DFT results

r2SCAN meta-GGA predicts that Hf8Zr8C12F9 (space group R3) has a volume of 13.0 Å^3/atom.
an estimate of Ce³⁺'s light (r2SCAN+U ΔSCF and a learned potential's force constants) gives Ca11Al14O32 (space group C2) a predicted Stokes shift ΔS of the Ce³⁺ activator of 0.88 eV and a predicted full width at half maximum of each of the two Ce³⁺ emission sub-bands at 300 K of 400 meV.
r2SCAN meta-GGA gives a Si₂BC₂P(1 0 0) slab (space group Cmc2₁) an E_surf of 2.38 J/m².
r2SCAN+rVV10 predicts that InCuBaS₃ (space group Pmn2₁) has a ΔEf of -1.17 eV/atom.
r2SCAN meta-GGA gives W₃Sc₂O₁₂ (space group Pbcn) a volume of 18.4 Å^3/atom. As measured, W3Sc2O12 (Pbcn) has a volume of 18.19 Å³/atom (50 K, diffraction).
r2SCAN meta-GGA predicts that SnCd₂Li₄GeO₈ (space group Pm) has a net magnetic moment μ of 0.00 μB/atom.
r2SCAN, at 300 K with vibrations predicts that LaK₂Sb₃O₁₀ (space group P23) has a r2SCAN volume at 300 K including vibrational effects of 14.20 Å^3/atom.
r2SCAN meta-GGA gives InBO3 (space group P63/m) a ΔEf of -2.23 eV/atom.
r2SCAN meta-GGA gives Al₂Co₃O₈ (space group R3̄m) a crystal density of 4.96 g/cc, a decomposition energy (negative if stable) of 144 meV atom⁻¹, a cohesive energy of the solid of 5.29 eV/atom and an electronic density of states at the Fermi level N(EF) of 0.25 per eV per atom.
HSE06 hybrid DFT predicts that AlGaZnSiN₄ (space group Pc) has a calculated bandgap of 4.72 eV.
r2SCAN meta-GGA gives Fe₂SrGe₂ (space group C2/m) a largest local moment of 2.77 Bohr magnetons, a saturation magnetization of 0.00 T, a modulus of the electron spin polarization P(EF) of 0.00 % and an energy of the lowest non-ferromagnetic order relative to the ferromagnetic state of -56 meV per magnetic atom.
HSE06 hybrid DFT predicts that La₂SiF₂ (space group P3̄m1) has a calculated minimum direct band gap of 0.80 eV and a bandgap calculated with spin–orbit coupling (SOC) of 0.48 eV.